First-principles data

PBEsol predicts that FInO3Se (space group P-1) has a unit-cell edge length a of 4.173 Å, a unit-cell edge length b of 6.252 Å, a c-axis length of 6.593 Å, a theoretical density of 5.127 g/cc, a mean nearest-neighbour distance of 1.849 Å and a shortest interatomic distance of 1.692 Å.
r2SCAN predicts that lead at the antimony position (PbSb) (4-fold site) in Ca2InRh4Sb3 (space group C222) (1 out of 9) has a unit-cell edge length a of 6.166 Å, a unit-cell edge length b of 6.166 Å, a c-axis length of 11.12 Å, an average of the 4 shortest interatomic distances from the doping site of 2.758 Å and an atomic volume change ΔΩ/Ω0 of 0.591 %.
r2SCAN predicts that BaGe2YZn2 (space group P6_3/mmc) has a unit-cell edge length a of 4.252 Å and a c-axis length of 18.11 Å.
r2SCAN predicts that NiP2Si (space group P3m1) has a unit-cell edge length a of 3.471 Å, a c-axis length of 6.395 Å, a theoretical density of 3.701 g/cc, a mean nearest-neighbour distance of 2.215 Å and a shortest interatomic distance of 2.175 Å.
In experiments on Mn3Sn (P63/mmc), a = 5.674, c = 4.537 Å (Ni3Sn (D0_19) type, Sn-saturated at 475-635 C, X-ray diffraction). r2SCAN predicts that D019 Mn3Sn has a unit-cell edge length a of 5.766 Å and a c-axis length of 4.601 Å.
r2SCAN predicts that copper at the nickel position (CuNi) in HfNiP (space group P-6m2) (1 out of 12) has a unit-cell edge length a of 3.726 Å, a c-axis length of 3.587 Å, an average of the 3 shortest interatomic distances from the doping site of 2.186 Å and an atomic volume change ΔΩ/Ω0 of 0.216 %.
r2SCAN gives indium at the aluminum position (InAl) in AlBa2Zn (space group R3m) (1 out of 7) a unit-cell edge length a of 4.580 Å, a c-axis length of 27.53 Å, an average of the 3 shortest interatomic distances from the doping site of 2.751 Å and an atomic volume change ΔΩ/Ω0 of 1.262 %.
r2SCAN gives chromium at the manganese position (CrMn) (site 1 of 3) in GaMn (space group R-3m) (1 out of 13) (remark: doubtful) a unit-cell edge length a of 12.80 Å, a c-axis length of 7.925 Å, an average of the 12 shortest interatomic distances from the doping site of 2.604 Å and an atomic volume change ΔΩ/Ω0 of 1.236 %.
In the lab, BaFMgP (P4/nmm) shows a = 4.31, c = 9.503 Å (LaOAgS-type (1111) tetragonal, 293 K, powder XRD). HSE06 gives BaFMgP (space group P4/nmm) a unit-cell edge length a of 4.313 Å, a c-axis length of 9.540 Å, a theoretical density of 3.961 g/cc, a mean nearest-neighbour distance of 2.621 Å and a shortest interatomic distance of 2.600 Å.
r2SCAN predicts that Co8W (space group I4/mmm) has a unit-cell edge length a of 7.554 Å and a c-axis length of 3.559 Å.
r2SCAN predicts that zirconium at the lanthanum position (ZrLa) in BLaNPt (space group P4/nmm) (1 out of 8) has a unit-cell edge length a of 3.808 Å, a c-axis length of 7.810 Å, an average of the 5 shortest interatomic distances from the doping site of 2.436 Å and an atomic volume change ΔΩ/Ω0 of -2.171 %.
r2SCAN predicts that Re substituting for Si in Zn2SiO4 (space group I-42d) (1 in 4) has a unit-cell edge length a of 7.053 Å, a c-axis length of 6.629 Å, an average of the 4 shortest interatomic distances from the doping site of 1.909 Å and an atomic volume change ΔΩ/Ω0 of 4.098 %.
r2SCAN predicts that LaMgNO (space group Pca2_1) has a unit-cell edge length a of 5.747 Å, a unit-cell edge length b of 8.116 Å and a c-axis length of 5.390 Å.
rVV10 predicts that antimony at the tellurium position (SbTe) (site 1 of 4) in MoSe2TaTe2 (space group P3m1) (1 out of 12) has a unit-cell edge length a of 3.547 Å, a c-axis length of 27.14 Å, an average of the 3 shortest interatomic distances from the doping site of 2.824 Å and an atomic volume change ΔΩ/Ω0 of -0.175 %.
PBEsol predicts that NiPt9Sc2 (space group P4/mmm) has a unit-cell edge length a of 3.908 Å and a c-axis length of 11.76 Å.
r2SCAN predicts that mercury at the silver position (HgAg) in stannite silver zinc tin sulfide (1 out of 8) has a unit-cell edge length a of 5.545 Å, a c-axis length of 12.10 Å, an average of the 4 shortest interatomic distances from the doping site of 2.586 Å and an atomic volume change ΔΩ/Ω0 of 1.597 %.
HSE06 gives Br3Ca2Cl4Cs4I (space group Amm2) a unit-cell edge length a of 7.721 Å, a unit-cell edge length b of 7.722 Å, a c-axis length of 18.56 Å, a theoretical density of 3.362 g/cc, a mean nearest-neighbour distance of 3.079 Å and a mean bond length at the Ca site for 6-fold coordination of 2.809 Å.
r2SCAN gives Sc5Te3 (space group P-31m) a unit-cell edge length a of 8.515 Å and a c-axis length of 5.790 Å.
r²SCAN+rVV10 predicts that Sc2GeSb2Te7 (space group P-3m1) has a unit-cell edge length a of 4.202 Å and a c-axis length of 24.18 Å.
r2SCAN predicts that AlN8Sc7 (space group Pmmm) has a unit-cell edge length a of 3.147 Å, a unit-cell edge length b of 6.291 Å and a c-axis length of 8.908 Å.
When Hf3N4 (cubic (c-Hf3N4), I-43d) is measured, the density is 13.06 g/cm³. HSE06 gives hafnium(IV) nitride (space group Pnma) a unit-cell edge length a of 9.771 Å, a unit-cell edge length b of 3.238 Å, a c-axis length of 10.69 Å, a theoretical density of 11.61 g/cc, a mean nearest-neighbour distance of 2.113 Å and a mean bond length at the Hf site for 6-fold coordination of 2.223 Å.
r2SCAN gives germanium at the silicon position (GeSi) (5-fold site) in OsSi3Th (space group I4mm) (16.7% Ge-doped) a unit-cell edge length a of 4.264 Å, a c-axis length of 10.01 Å, an average of the 5 shortest interatomic distances from the doping site of 2.646 Å and an atomic volume change ΔΩ/Ω0 of 1.600 %.
r2SCAN gives F substituting for O (site 1 of 3) in MgZn2O3 (space group Cc) (1 in 18) a unit-cell edge length a of 5.600 Å, a unit-cell edge length b of 9.717 Å, a c-axis length of 5.618 Å, an average of the 4 shortest interatomic distances from the doping site of 2.164 Å and an atomic volume change ΔΩ/Ω0 of 1.782 %.
When ThZn4 (I4/mmm) is measured, a = 4.273, c = 10.395 Å (body-centred tetragonal). r2SCAN gives ThZn4 (space group I4/mmm) a unit-cell edge length a of 4.264 Å and a c-axis length of 10.16 Å.
r2SCAN gives Cu2MgS2Se2Si (space group Fmm2) a unit-cell edge length a of 7.812 Å, a unit-cell edge length b of 7.832 Å, a c-axis length of 10.55 Å, a theoretical density of 4.133 g/cc, a mean nearest-neighbour distance of 2.263 Å and a shortest interatomic distance of 2.160 Å.
r2SCAN predicts that nitrogen at the oxygen position (NO) (next to 2 W) in IrO5W (space group Amm2) (2.86% N-doped) has a unit-cell edge length a of 3.763 Å, a unit-cell edge length b of 3.916 Å, a c-axis length of 12.37 Å, an average of the 2 shortest interatomic distances from the doping site of 1.821 Å and an atomic volume change ΔΩ/Ω0 of 0.121 %.
r2SCAN gives lead at the indium position (PbIn) (site 1 of 4) in AsGa4In4P7 (space group Cm) (1 out of 12) a unit-cell edge length a of 13.51 Å, a unit-cell edge length b of 4.047 Å, a c-axis length of 13.99 Å, an average of the 4 shortest interatomic distances from the doping site of 2.651 Å and an atomic volume change ΔΩ/Ω0 of 1.117 %.
r2SCAN predicts that MgNi4Sc5 (space group P4/mmm) has a unit-cell edge length a of 3.180 Å, a c-axis length of 17.01 Å, a theoretical density of 4.670 g/cc, a mean nearest-neighbour distance of 2.758 Å and a shortest interatomic distance of 2.686 Å.
r2SCAN gives cadmium at the tin position (CdSn) in A15 SnTa3 (1 out of 8) a unit-cell edge length a of 5.292 Å, an average of the 12 shortest interatomic distances from the doping site of 2.971 Å and an atomic volume change ΔΩ/Ω0 of -0.050 %.
r²SCAN+D3(BJ) predicts that NbS8V2W (space group P3m1) has a unit-cell edge length a of 3.214 Å and a c-axis length of 24.31 Å.
r2SCAN gives mercury at the aluminum position (HgAl) in Al2IrO6 (space group P4_2/mnm) (1 out of 8) a unit-cell edge length a of 4.438 Å, a c-axis length of 8.975 Å, an average of the 6 shortest interatomic distances from the doping site of 2.132 Å and an atomic volume change ΔΩ/Ω0 of 3.826 %.
r2SCAN gives AuBa2Ge3In4 (space group C222) a unit-cell edge length a of 7.040 Å, a unit-cell edge length b of 7.066 Å and a c-axis length of 10.84 Å.